C<sub>11</sub>H<sub>9</sub>N<sub>5</sub>S in P-1 by r2SCAN+rVV10 => electron effective mass 6.70 electron masses
Na2RuBr6 in P21/c by r2SCAN+rVV10 => electron effective mass 23.00 electron masses
2H-molybdenum diselenide in P6<sub>3</sub>/mmc by r2SCAN+rVV10 => electron effective mass 0.70 electron masses; vs observed: MoSe2 (1H monolayer, P63/mmc): electron mass = 0.8 m_e (monolayer, temperature dependence of Shubnikov-de Haas oscillation amplitude)
BiTeBr in P63mc by r2SCAN+rVV10 => electron effective mass 0.24 electron masses; vs observed: BiTeBr (P3m1): electron mass = 0.16 m_e (in the basal plane, Shubnikov-de Haas oscillations)
Cs<sub>2</sub>ZrO<sub>3</sub> (cesium zirconate) in Cmcm by r2SCAN meta-GGA => electron effective mass 0.91 electron masses
LiTlZn2O4 in I-42m by r2SCAN meta-GGA => electron effective mass 0.22 electron masses
Ba<sub>2</sub>WO<sub>5</sub> in Pnma by r2SCAN meta-GGA => electron effective mass 1.60 electron masses
C<sub>12</sub>H<sub>16</sub>O<sub>2</sub> in P2<sub>1</sub>/c by r2SCAN+rVV10 => electron effective mass 6.80 electron masses
BaHgPaBr<sub>6</sub> in P-31c by r2SCAN+rVV10 => electron effective mass 36.00 electron masses
BaMnV<sub>2</sub>O<sub>8</sub> in P-3 by r2SCAN+U => electron effective mass 13.00 electron masses
BiN<sub>3</sub>S<sub>4</sub>Cl<sub>4</sub> in P-1 by r2SCAN+rVV10 => electron effective mass 10.00 electron masses
Mg<sub>2</sub>ScUN<sub>4</sub> in P2/m by r2SCAN meta-GGA => electron effective mass 7.80 electron masses